First-principles data

Crystal & Symmetry & Method & Volume [Å^3/atom] & lab value \\
\hline
Er$_3$Al$_5$O$_{12}$ & No. 230 & BLYP & 11.2 & volume = 10.72 Å³/atom (102 K, diffraction) \\